1. YGaN2 in No. 156, on the lattice of InGaN2: GGA-PBEsol calculated E_gap 1.60 eV
2. stannite Cu2ZnGeSe4 in I-42m, -1% biaxial strain in the (100) plane: SCAN calculated E_gap 0.00 eV; vs measured: unstrained Cu2ZnGeSe4 (I-4): band gap 1.38 eV (powder, diffuse reflectance)